Computed values

ScNb₂Mn₃ (P4/mmm, tetragonal) | DFT-PBEsol (remark: without LO-TO splitting) | maximum zone-center phonon frequency (no LO-TO splitting): 269 1/cm
Na2TeO4 (I-42m) | DFT-PBEsol (remark: without LO-TO splitting) | maximum zone-center phonon frequency (no LO-TO splitting): 777 1/cm
ZrPd₂ (Fddd, orthorhombic) | DFT-PBEsol (remark: without LO-TO splitting) | maximum zone-center phonon frequency (no LO-TO splitting): 209 1/cm
GaBiO₄ (Cmmm, orthorhombic), +4.5% shear strain between [100] and [001] | DFT (LDA) (remark: without LO-TO splitting) | maximum zone-center phonon frequency (no LO-TO splitting): 684 1/cm
CoSi (Immm, orthorhombic) | DFT (r2SCAN) (remark: without LO-TO splitting) | maximum zone-center phonon frequency (no LO-TO splitting): 533 1/cm [experiment: CoSi (B20 cubic, P213): highest zone-centre phonon = 423.4 cm⁻¹ (single crystal, 40 K, inelastic neutron scattering)]
TlSbF4 (C2) | MACE-MPA-0 (machine-learned potential) (remark: without LO-TO splitting) | maximum zone-center phonon frequency (no LO-TO splitting): 487 1/cm
KAgO₂ (C2/m, monoclinic) | DFT (r2SCAN) (remark: without LO-TO splitting) | maximum zone-center phonon frequency (no LO-TO splitting): 582 1/cm
Hg₂Ga₂O₅ (R3m, rhombohedral) | DFT-PBEsol (remark: without LO-TO splitting) | maximum zone-center phonon frequency (no LO-TO splitting): 598 1/cm